Calculated properties

r2SCAN meta-GGA run on molybdenum palladium nickel germanide MoPd2NiGe2 [P-4m2] finished: ΔH_f = -0.12 eV per atom
GGA-PBEsol run on titanium iridium silicide Ti7IrSi8 [Pm], biaxially strained by -1% in the (001) plane finished: lattice parameter along the a axis = 4.891 angstrom, cell parameter along the b axis = 3.652 angstrom, unit-cell parameter c = 12.73 angstrom, density = 5.494 g/cm³, mean nearest-neighbour (NN) spacing = 2.453 angstrom, shortest Ti–X distance (X in the first shell) = 2.489 angstrom
RPBE run on cobalt hafnium tantalum silicide Co4HfTaSi4 [Cmmm] finished: mean atomic volume = 13.3 Å^3/atom
PET-OMAD-S (machine-learned potential) run on palladium indium arsenide Pd2InAs [Pmn21] finished: ΔH_f = -0.46 eV per atom
GGA-PBEsol run on CuPt-ordered InGaP2, uniaxial strain ε = +1% along [0001] finished: hole eff. mass (directional harmonic avg.) = 0.154 m_0, elastic strain energy = 0.865 meV atom⁻¹, σ (uniaxial, tension positive) = 1.311 GPa
r2SCAN+SOC run on TaVN2 [P-6m2], +2% biaxial strain in the (0001) plane finished: DOS near E_F (about ±0.2 eV) = 0.071 states/eV per atom
GGA-PBE run on strontium hafnium lead oxide Sr3HfPb2O9 [Cmmm] (remark: doubtful: it includes the strain energy of another functional's geometry) finished: ΔH_f = -2.16 eV per atom
PET-MAD-S 1.6 (machine-learned potential) run on GeSb2SeTe3 [R3m], +1.2% uniaxial strain along [0001] finished: mean atomic volume = 28.6 Å^3/atom
SCAN run on α-Sr2VO4 [I4/mmm], -0.75% biaxial strain in the (110) plane finished: DOS near E_F (about ±0.2 eV) = 0.286 states/eV per atom, electron spin polarization in an energy window around E_F = 96.74 %, largest atomic spin magnetic moment = 0.986 μ_B
HSE06@PBE run on wurtzite aluminium arsenide, biaxially strained by +1.2% in the (10-10) plane finished: computed direct band gap = 2.441 eV; vs lab value: unstrained AlAs (zincblende, F-43m): smallest direct gap = 2.95 eV (300 K)
PET-OMat-S (machine-learned potential) run on GaBNAs [R3m] finished: mean atomic volume = 13.1 Å^3/atom
GGA-PBEsol run on Sc2Se2Te, two-dimensional crystal finished: computed band gap = 0.88 eV
EAM (force field) run on TiTa [Cmmm], -1.2% uniaxial strain along [100] finished: lowest zone-center optical phonon frequency (negative if imaginary) = 72.63 cm⁻¹
GGA-PBEsol run on lithium zirconium oxide Li8ZrO6 [R-3] finished: mean atomic volume = 8.8 Å^3/atom
MACE-MPA-0 (machine-learned potential) run on hafnium zirconate [Pc] finished: mean atomic volume = 12.0 Å^3/atom
MS2 run on GaAlPSb [P3m1], strained +2.25% in shear between [1-100] and [0001] finished: elastic strain energy = 1.208 meV atom⁻¹, τ_shear = 0.696 GPa
GGA-PBE run on ZrTiSiGe [Pmm2] finished: DOS near E_F (about ±0.2 eV) = 0.520 states/eV per atom, ⟨v_F⟩ = 3.671 10⁵ m/s
SevenNet-l3i5 (machine-learned potential) run on magnesium zinc oxide MgZnO2 [P3m1], biaxially strained by +3% in the (0001) plane finished: elastic strain energy = 12.11 meV atom⁻¹, half-trace of the in-plane stress tensor (compression negative) = 4.888 GPa
GGA-PBEsol run on intermetallic AgCo2CuAl2 [P-4m2], lattice fixed to that of IrCo2CuAl2 finished: net spin moment = 0.49 μB/atom
optB88-vdW run on Mn2SeTe [P-6m2] finished: mean atomic volume = 21.5 Å^3/atom
HSE06@PBE run on SnSiO4 [Pmn21], biaxially strained by -0.75% in the (100) plane finished: computed direct band gap = 4.020 eV
GGA-PBE run on indium yttrium aluminum nitride InYAl2N4 [P-42m] finished: C13 = 119.7 GPa, C33 = 208.5 GPa, C44 = 66.13 GPa, VRH Poisson's ratio = 0.326, v_L (polycrystal) = 6.812 km s⁻¹, shear sound speed (polycrystalline) = 3.465 km s⁻¹
SevenNet-l3i5 (machine-learned potential) run on NaAgO [F-43m] finished: mean atomic volume = 15.5 Å^3/atom; vs lab value: NaAgO (I-4m2): volume = 17.37 Å³/atom (diffraction)
WC run on scandium aluminum nitride Sc2AlN3 [I-4m2] finished: average electron effective mass = 0.65 m_0
rSCAN run on strontium palladium arsenide SrPd2As2 [I4/mmm] finished: computed band gap = 0.00 eV; vs lab value: band gap = 0 eV (a metal, no gap)
r2SCAN meta-GGA run on FeB-type YNi finished: mean atomic volume = 20.1 Å^3/atom; vs lab value: volume = 20.34 Å³/atom (diffraction)
GGA-PBEsol run on intermetallic FeCoPtNi [Pmmm], uniaxial strain ε = -0.8% along [001] (remark: doubtful) finished: strain averaged over the two transverse directions = 0.257 %
rev-vdW-DF2 run on lead tin sulfide Pb3SnS4 [P4mm] finished: mean atomic volume = 25.7 Å^3/atom
GGA-PBE run on Zr2Fe2AsI [R3m], strained +1.2% in shear between [1-100] and [0001] finished: mean nearest-neighbour (NN) spacing = 2.528 angstrom, shortest As–X distance (X in the first shell) = 2.571 angstrom, maximum first-shell bond length around arsenic = 2.923 angstrom
r2SCAN meta-GGA run on L12 MnPd3 [Pm-3m] finished: net spin moment = 1.23 μB/atom
r2SCAN meta-GGA run on RbPb2PBr2 [P-6m2], biaxially strained by +1% in the (0001) plane finished: lowest zone-center optical phonon frequency (negative if imaginary) = 31.62 cm⁻¹
AM05 run on intermetallic Ni3InBi [P-6m2] finished: DOS near E_F (about ±0.2 eV) = 0.675 states/eV per atom